Calculations on Ba<sub>4</sub>Al<sub>5</sub> in P6<sub>3</sub>/mmc with r²SCAN yield a volume per atom of 32.1 A^3/atom.
Calculations on SrZnO<sub>2</sub> in Pnma with r2SCAN+rVV10 yield a volume per atom of 13.6 A^3/atom. In the lab, it shows a volume of 13.90 Å³/atom (diffraction).
With r²SCAN, we obtain for UNi6Ge4 in P-6m2 a volume per atom of 13.6 A^3/atom.
With r²SCAN, we obtain for Sc5Te4 in I4/m (no spin) a volume per atom of 27.3 A^3/atom.
With r²SCAN, we obtain for Re<sub>2</sub>Si in I4/mmm a volume per atom of 13.5 A^3/atom.
Calculations on Ti3Nb2C4 in C2/m with r²SCAN yield a volume per atom of 11.8 A^3/atom.
Calculations on double perovskite La<sub>2</sub>ZnRhO<sub>6</sub> with r²SCAN yield a volume per atom of 12.5 A^3/atom. When it is measured, the volume is 12.50 Å³/atom (diffraction).
Calculations on NaNdTiO<sub>4</sub> in P4/nmm with r²SCAN yield a volume per atom of 12.9 A^3/atom.
With r²SCAN, we obtain for Tl<sub>3</sub>VO<sub>4</sub> in Imm2 a volume per atom of 19.7 A^3/atom.
Calculations on Zr36CrGe17N18 in Amm2 with PBEsol yield a volume per atom of 15.5 A^3/atom.
Calculations on ordered Zr<sub>0.25</sub>Ti<sub>0.75</sub>N in R-3m with r²SCAN yield a volume per atom of 10.1 A^3/atom.
Calculations on Ba2GeTe2Se2 in P21/m with r²SCAN yield a volume per atom of 34.7 A^3/atom. As measured, it has a volume of 33.13 Å³/atom (diffraction).
With r²SCAN, we obtain for Ti<sub>4</sub>Ni<sub>4</sub>Ge<sub>7</sub> in I4/mmm a volume per atom of 14.0 A^3/atom.
Calculations on Sr<sub>3</sub>Al<sub>5</sub> in P6<sub>3</sub>/mmc with r²SCAN yield a volume per atom of 26.4 A^3/atom.
With r2SCAN+rVV10, we obtain for AgSbS in Pnma a volume per atom of 26.6 A^3/atom.
Calculations on Bi<sub>3</sub>AuSe<sub>2</sub> in P-3m1 with r2SCAN+rVV10 yield a volume per atom of 27.8 A^3/atom.